Computed values

At the TPSS level, Ga2Al2N3As in Cm shows a DOS within ~0.2 eV of E_F of 0.077 states/eV per atom.
At the SevenNet-l3i5 (machine-learned potential) level, Ge3 Si1 in Pmma (remark: without LO-TO splitting) shows a highest-frequency Γ mode without LO–TO splitting of 347 cm-1.
At the MACE-MPA-0 (machine-learned potential) level, Ge1 O1 Ti2 in R3m (remark: doubtful: it relaxed to a cell whose proportions differ from the given one's by over 8%) shows a Hill shear modulus of 53.15 GPa, a VRH-averaged elastic modulus E of 146.9 GPa, a c11 of 285.9 GPa, a c12 of 168.1 GPa, a c13 of 158.3 GPa and a c33 of 332.1 GPa.
At the r²SCAN level, B1 Si2 Ti6 in P-62m shows an a-axis lattice constant of 6.774 Å, a c-axis length of 3.303 Å, a density ρ of 4.481 g/cm3 and an average nearest-neighbor distance ⟨d_NN⟩ of 2.495 Å. As measured, B1 Si2 Ti6 (P-62m) has a = 6.803, c = 3.337 Å (polycrystal, 295 K, X-ray diffraction).
According to HSE, Al4 Sc1 Ti2 in I4/mmm has a lowest zone-center optical phonon frequency (negative if imaginary) of 120.5 cm-1.
According to DFT-LDA, sodium cadmium phosphate (NaCdPO4) in I-4 (-3% isotropic strain within the (100) plane) has a ΔE vs. the undeformed cell of 6.223 meV per atom and an average in-plane stress (σ_xx + σ_yy)/2 (tensile > 0) of -2.353 GPa.
According to HSE, Al2 Hf3 Zr1 in P-3m1 has a DOS within ~0.2 eV of E_F of 0.619 states/eV per atom.
At the PET-MAD-S 1.6 (machine-learned potential) level, HfV5 in P-3m1 shows a bulk elastic modulus of 127 GPa.